Calculated properties

Q: What does PET-OMat-S (machine-learned potential) give for C3Sc4 in I-43d?
A: The longitudinal wave velocity of the polycrystalline aggregate is 6.665 km/s, the aggregate shear-wave velocity VS is 3.389 km/s and the Debye temperature derived from elastic moduli is 474.5 K.

Task: estimate the DFT (r2SCAN) result for Co5NiPd2 in R3m.
Answer: electronic density of states near the Fermi level (within about 0.4 eV) 0.953 states/eV per atom, degree of spin polarisation around EF -69.77 % and largest single-site spin moment (m_max) 2.045 Bohr magnetons

Task: estimate the vdW-DF result for an As dopant on a Sb site in In4P3Sb in Amm2 (on 1 of 4 sublattice sites) (remark: doubtful: it includes the strain energy of another functional's geometry).
Answer: ΔE_sub -0.45 eV

Q: What does SG4 give for Au3RbSe2 in P-3m1?
A: The atomic volume is 28.2 Å³/atom.
Measurements on it find a volume of 28.17 Å³/atom (diffraction).

Q: What does DFT (PBEsol) give for a Te dopant on an As site (next to 3 Ga and 1 In) in As3GaIn3P in P3m1 (on 1 of 12 sublattice sites) (remark: doubtful)?
A: The ΔE_sub is 0.33 eV.

Q: What does DFT (r2SCAN) give for a Sb dopant on a Bi site (site 2 of 2) in Bi2O6PdSr in R3 (on 1 of 8 sublattice sites) (remark: doubtful: the cells may differ in a second way, such as a distortion that only some of them made, so their differences needn't come from the stated change)?
A: The volume change per atom is 1.245 %.

Task: estimate the vdW-DF3-opt2 result for Bi substituting for Te in Ag3VTe4 in P-43m (12.5% Bi).
Answer: calculated widest gap in the density of states around EF 0.224 eV and calculated energy of the lowest unoccupied state relative to the highest occupied state 0.000 eV

Task: estimate the hybrid DFT (HSE06) result for ilmenite O3SnZn (11-20) (8.0-Å-thick slab).
Answer: mean nearest-neighbour distance 1.992 angstrom, distance between the top and bottom atomic planes of the slab 7.168 angstrom and shortest interatomic distance 1.948 angstrom

Q: What does DFT (LDA) give for the (10-10) surface of delafossite YCuO2 in R-3m (6.1 Å film) (remark: doubtful: it includes the strain energy of another functional's geometry)?
A: The E_surf is 1.80 J/m².

Task: estimate the DFT (r2SCAN) result for a neutral As antisite on the Gd site in AsGdOZn in P4/nmm (32-atom cell, μi = μi(pure element)).
Answer: formation energy 6.80 eV

Q: What does DFT (r2SCAN) give for Ga5SnTi4 (1 1 0) in P4/m (4.5-Å-thick slab)?
A: The calculated band gap Eg is 0.00 eV.

Task: estimate the HSEsol result for Ga2GeTe in I-42d.
Answer: calculated band gap Eg 0.94 eV

Q: What does DFT (PBEsol) give for a H dopant on an O site in cubic O3SrTi in Pm-3m (on 1 of 24 sublattice sites)?
A: The ΔE_sub is 4.00 eV.

Q: What does LAK give for a neutral He interstitial defect in AgBr2GaI2 in P1 (calculated in a cell of 30 atoms)?
A: The calculated widest gap in the density of states around EF is 3.134 eV and the calculated energy of the lowest unoccupied state relative to the highest occupied state is 3.134 eV.

Task: estimate the DFT (LDA) result for a P dopant on a Se site (site 4 of 4) in a sheet of Se8TaZr3 (4.17% P-doped).
Answer: work function φ 5.35 eV

Q: What does hybrid DFT (HSE06) give for a Cl dopant on a Se site (site 2 of 3) in Cd7MgSe6Te2 in C2 (on 1 of 18 sublattice sites)?
A: The calculated widest gap in the density of states around EF is 1.395 eV and the calculated energy of the lowest unoccupied state relative to the highest occupied state is 0.000 eV.

Task: estimate the r2SCAN+rVV10 result for a neutral N interstitial in Ti2AlC in R-3m (28-atom cell, from the pure elements).
Answer: formation energy -1.38 eV

Task: estimate the DFT (r2SCAN) result for a Mg dopant on a Ti site in CuNi2Ti in Pmmn (on 1 of 8 sublattice sites).
Answer: unit cell dimension a 4.181 angstrom, b-axis length 5.162 angstrom, lattice parameter c 4.387 angstrom, average distance from the dopant site to its 12 nearest neighbors 2.587 angstrom and volume change per atom 0.332 %

Task: estimate the hybrid DFT (HSE06) result for Al4CuTi2 (11-20) in R3m (4.2-Å-thick slab) (remark: doubtful: it includes the strain energy of another functional's geometry).
Answer: E_surf 1.40 J/m²

Q: What does DFT (r2SCAN) give for a neutral vacancy on the Fe sublattice in FeHf2Ir in P4/mmm (32-atom cell, μi = μi(pure element))?
A: The formation energy is 0.83 eV.

Q: What does DFT (r2SCAN) give for Co4Hf5Zn (1 1 0) in P4/mmm (4.4-Å-thick slab)?
A: The magnetic moment per atom is 0.05 Bohr magnetons per atom.

Q: What does DFT (PBEsol) give for CoRuY2 (1 1 0) in Fm-3m (14.1-Å-thick slab)?
A: The work function φ is 3.62 eV.

Q: What does r2SCAN+D3(BJ) give for Cd3S2Se3Zn2 (11-20) in R3m (4.1-Å-thick slab) (remark: doubtful: it includes the strain energy of another functional's geometry)?
A: The E_surf is 0.41 J/m².

Q: What does DFT (r2SCAN) give for a neutral vacancy on the Co sublattice (site 3 of 4) in Co8GaMn4Si3 in R-3m (48-atom cell, μi = μi(pure element))?
A: The formation energy is 1.41 eV.